[BLYP] tetragonal Sn2CSi [P-4m2, #115]: cell volume per atom = 23.8 Å3/atom
[GGA-PBE] kesterite SnZnCu2Se4 [I-4, #82], pressurized to 2 GPa: cell volume per atom = 23.2 Å3/atom [expt.: SnZnCu2Se4 (I-42m) at ambient pressure: volume = 22.93 Å³/atom (diffraction)]